DFT results

MACE-MPA-0 (machine-learned potential) run on Ga5AlP5As (Cm), at 1 GPa finished: mean atomic volume = 20.9 Å³ per atom
DFT-r2SCAN run on GaIn5As6 (Pmm2) finished: mean atomic volume = 27.5 Å³ per atom
MACE-MPA-0 (machine-learned potential) run on B20 PtAl, 4 GPa finished: mean atomic volume = 14.4 Å³ per atom
DFT-PBE run on rock-salt LaN (Fm-3m) finished: mean atomic volume = 18.7 Å³ per atom; vs observed: volume = 18.62 Å³/atom (diffraction)
DFT-PBE run on BaAg2TiSe4 (I222), -2% biaxial strain in the (010) plane finished: mean atomic volume = 27.9 Å³ per atom
EAM (force field) run on WCoCuAl (P4mm), +2% [100] uniaxial strain finished: mean atomic volume = 13.9 Å³ per atom
PBE+D3 run on beta-SiC finished: mean atomic volume = 10.5 Å³ per atom; vs observed: volume = 10.35 Å³/atom (diffraction)
PET-OMat-S (machine-learned potential) run on L12 PdCu3, (001)-plane biaxial strain: +1% finished: mean atomic volume = 12.8 Å³ per atom; vs observed: unstrained PdCu3 (Pm-3m): volume = 12.56 Å³/atom (diffraction)